First-principles data

Calculations on WTi<sub>2</sub>S<sub>2</sub>Se<sub>4</sub> (P3m1, no. 156) (-3% equibiaxial strain in (0001)) with r2SCAN+D3(BJ) yield a lattice parameter a of 3.254 Å, a c-axis length of 19.72 Å, a crystallographic density D<sub>x</sub> of 6.057 g/cm3, an average nearest-neighbor distance of 2.479 Å, a shortest W nearest-neighbour distance of 2.424 Å and a maximum first-shell bond length around tungsten of 2.425 Å.
Calculations on Sn<sub>3</sub>P<sub>4</sub> (P-43m, no. 215) (under an applied pressure of 2 GPa) with r²SCAN yield a lattice parameter a of 5.541 Å, a crystallographic density D<sub>x</sub> of 4.686 g/cm3, an average nearest-neighbor distance of 2.526 Å and a P-site bond length averaged over the 3 nearest neighbours of 2.526 Å.
Calculations on Cu<sub>2</sub>ZnSnS<sub>2</sub>Se<sub>2</sub> (P1, no. 1) with r²SCAN yield a lattice parameter a of 5.553 Å, a lattice parameter b of 5.559 Å, a c-axis length of 6.786 Å, a crystallographic density D<sub>x</sub> of 5.172 g/cm3 and an average nearest-neighbor distance of 2.348 Å.
Calculations on beta-KrF2 (P42/mnm) (at 2 GPa) with HSE06+D3 yield a lattice parameter a of 4.465 Å, a c-axis length of 5.584 Å, a crystallographic density D<sub>x</sub> of 3.634 g/cm3, an average nearest-neighbor distance of 1.871 Å, a shortest Kr nearest-neighbour distance of 1.871 Å and a maximum first-shell bond length around krypton of 1.871 Å. Experiment gives KrF2 (P42/mnm) at ambient pressure a = 4.585, c = 5.827 Å (193 K). Experiment gives KrF2 (tetragonal) at ambient pressure a density of 3.24 g/cm³ (298 K).